DFT results

DFT (LDA) predicts that L10 PtZn [P4/mmm] (at 2.5 GPa) (remark: without LO-TO splitting) has a highest-frequency Γ mode without LO–TO splitting of 217 cm⁻¹. DFT-r2SCAN predicts that Al2AgTi [I-4m2] (remark: without LO-TO splitting) has a highest-frequency Γ mode without LO–TO splitting of 328 cm⁻¹. DFT-PBEsol predicts that AlCu [P-6m2] (remark: without LO-TO splitting) has a highest-frequency Γ mode without LO–TO splitting of 317 cm⁻¹. DFT-PBEsol predicts that zinc-blende SiGe [F-43m] (at 0.5 GPa) (remark: without LO-TO splitting) has a highest-frequency Γ mode without LO–TO splitting of 412 cm⁻¹. In experiments on Si0.5Ge0.5 (diamond-type random alloy, Fd-3m), the highest zone-centre phonon is 490 cm⁻¹ (film, 300 K, Raman scattering). DFT-PBEsol gives rock salt calcium selenide [Fm-3m] (remark: without LO-TO splitting) a highest-frequency Γ mode without LO–TO splitting of 182 cm⁻¹. Measurements on CaSe (Fm-3m) find a highest zone-centre phonon of 168 cm⁻¹ (single crystal, infrared reflection). DFT-r2SCAN predicts that NaP3 [R-3m] (remark: doubtful: it relaxed to a cell whose proportions differ from the given one's by over 8%; without LO-TO splitting) has a highest-frequency Γ mode without LO–TO splitting of 808 cm⁻¹. DFT-PBEsol gives InGaN2 [P-4m2] (remark: without LO-TO splitting) a highest-frequency Γ mode without LO–TO splitting of 611 cm⁻¹. PET-OMAD-S (machine-learned potential) predicts that Nb2SiAs [P63/mmc] (remark: without LO-TO splitting) has a highest-frequency Γ mode without LO–TO splitting of 420 cm⁻¹. DFT-r2SCAN gives Nb2TiC3 [P-3m1] (remark: without LO-TO splitting) a highest-frequency Γ mode without LO–TO splitting of 643 cm⁻¹. CHGNet 0.3.0 (machine-learned potential) predicts that zinc-blende AlAs [F-43m] (+1.5% biaxial strain in the (110) plane, other dimensions held) (remark: without LO-TO splitting) has a highest-frequency Γ mode without LO–TO splitting of 234 cm⁻¹. Measurements on unstrained AlAs (zinc blende, F-43m) find a highest zone-centre phonon of 363 cm⁻¹ (Raman). PET-OMAD-S (machine-learned potential) predicts that Heusler InPd2Sc (remark: without LO-TO splitting) has a highest-frequency Γ mode without LO–TO splitting of 213 cm⁻¹. DFT-PBEsol gives MoW2VC4 [Pmm2] (remark: without LO-TO splitting) a highest-frequency Γ mode without LO–TO splitting of 759 cm⁻¹. PET-OMAD-S (machine-learned potential) gives CsCl-type nickel monoaluminide (at 7.5 gigapascals) (remark: without LO-TO splitting) a highest-frequency Γ mode without LO–TO splitting of 325 cm⁻¹. DFT-PBEsol gives ordered Si0.5Ge0.25Sn0.25 [Pmm2] ((001)-plane biaxial strain: +2.25%) (remark: without LO-TO splitting) a highest-frequency Γ mode without LO–TO splitting of 426 cm⁻¹. DFT-PBEsol gives AlCuAg [F-43m] (remark: without LO-TO splitting) a highest-frequency Γ mode without LO–TO splitting of 243 cm⁻¹. PET-OMAD-S (machine-learned potential) predicts that NbV2HfN4 [P-6m2] (remark: without LO-TO splitting) has a highest-frequency Γ mode without LO–TO splitting of 697 cm⁻¹. PET-OMAD-S (machine-learned potential) gives strontium monosilicide (SrSi) [Cmcm] (remark: without LO-TO splitting) a highest-frequency Γ mode without LO–TO splitting of 355 cm⁻¹. MACE-MPA-0 (machine-learned potential) predicts that TaNbN2 [P4/mmm] (remark: without LO-TO splitting) has a highest-frequency Γ mode without LO–TO splitting of 417 cm⁻¹. DFT-PBEsol gives TaZrCN [P3m1] (remark: without LO-TO splitting) a highest-frequency Γ mode without LO–TO splitting of 723 cm⁻¹. EAM (force field) gives AgZr2 [I4/mmm] (remark: doubtful: it relaxed to a cell whose proportions differ from the given one's by over 8%; without LO-TO splitting) a highest-frequency Γ mode without LO–TO splitting of 179 cm⁻¹. DFT-PBEsol gives Ru2TiTa [P4/mmm] (remark: without LO-TO splitting) a highest-frequency Γ mode without LO–TO splitting of 276 cm⁻¹. DFT-PBEsol gives Al2GaNSb2 [Cm] (remark: without LO-TO splitting) a highest-frequency Γ mode without LO–TO splitting of 634 cm⁻¹. DFT-PBE gives zinc oxide (ZnO) [F-43m] (remark: without LO-TO splitting) a highest-frequency Γ mode without LO–TO splitting of 364 cm⁻¹. Experiment gives ZnO (P63mc) a highest zone-centre phonon of 551.7 cm⁻¹ (single crystal, 10 K, inelastic neutron scattering). DFT-PBEsol predicts that beta-tin (at 1 gigapascals) (remark: without LO-TO splitting) has a highest-frequency Γ mode without LO–TO splitting of 138 cm⁻¹. When Sn (beta-Sn, body-centred tetragonal, I41/amd) at ambient pressure is measured, the highest zone-centre phonon is 125.1 cm⁻¹ (300 K, Raman scattering).